Calculated properties

cubic digold sulfide (Au2S) in Pn-3m, #224; DFT (r2SCAN); harmonic average of the effective mass of holes over crystal directions: 0.487 m₀
cubic Zn4TeSe3 in P-43m, #215; vdW-DF-cx; formation enthalpy: -0.53 eV atom⁻¹
tetragonal ZnBeS2 in P-4m2, #115, under uniaxial strain of -3.6% in the [100] direction; DFT (LDA); calculated band gap Eg: 2.45 eV
trigonal carborundum (SiC) in P3m1, #156, -0.75% equibiaxial strain in (0001); DFT-PBEsol; C33: 513.5 GPa; C44: 128.8 GPa; strain energy per atom: 2.265 meV/atom; direction-averaged in-plane stress σip (positive for tension): -4.293 GPa; Poisson's ratio (Voigt–Reuss–Hill average): 0.191; longitudinal wave velocity of the polycrystalline aggregate: 11.86 km/s; vs observed: unstrained SiC (phase not stated): Poisson's ratio = 0.17 (single crystal), longitudinal speed of sound = 11.73 km/s (ultrasonic)
rhombohedral AlInN2 in R3m, #160, +1.5% equibiaxial strain in (0001); DFT-PBEsol; calculated smallest direct gap: 0.843 eV; vs observed: Al0.5In0.5N (alloy, wurtzite, P63mc): optical gap = 2.56 eV (film, sputtered on sapphire, degenerate n-type 10^20-10^21 cm-3, Burstein-Moss shifted)
rock-salt magnesium selenide; DFT-PBE; calculated band gap Eg: 1.76 eV; vs observed: MgSe (zinc blende, F-43m): band gap = 4.05 eV (300 K)
Mo2RhCu in P4mm; DFT (r2SCAN); formation enthalpy: 0.13 eV atom⁻¹
hexagonal Cu2AgSb in P-6m2, #187; DFT-PBEsol; K0: 101 GPa
rutile tin(IV) oxide in P42/mnm, #136, at 8 GPa; rev-vdW-DF2; cell volume per atom: 12.2 Å3/atom; vs observed: SnO2 (P42/mnm) at ambient pressure: volume = 11.91 Å³/atom (diffraction)
CsCl-type CsBr in Pm-3m; HSE06@PBE; calculated band gap Eg: 5.77 eV; vs observed: band gap = 7.3 eV
4H-metallic silver, under biaxial strain of -4.5% in the (0001) plane, other dimensions fixed; DFT (LDA) (remark: doubtful); strain energy per atom: 81.09 meV/atom
AlB2-type zirconium boride; DFT (r2SCAN); K0: 243 GPa; vs observed: bulk modulus = 218 GPa
hexagonal titanium diboride (TiB2) in P6/mmm, #191, fixed MgB2 cell; DFT-PBEsol; average nearest-neighbor distance ⟨dNN⟩: 2.009 Å; average Ti-site bond length (12 nearest neighbors): 2.485 Å
zinc-blende cadmium(II) selenide; DFT-PBEsol; calculated band gap Eg: 0.48 eV; vs observed: band gap = 1.7 eV (zincblende, 300 K)
trigonal AlBNP in P3m1, #156, +0.8% equibiaxial strain in (0001); PW91; cell volume per atom: 11.9 Å3/atom
rhombohedral strontium nitride chloride (Sr2NCl) in R-3m, #166; hybrid DFT (HSE06); calculated smallest direct gap: 2.880 eV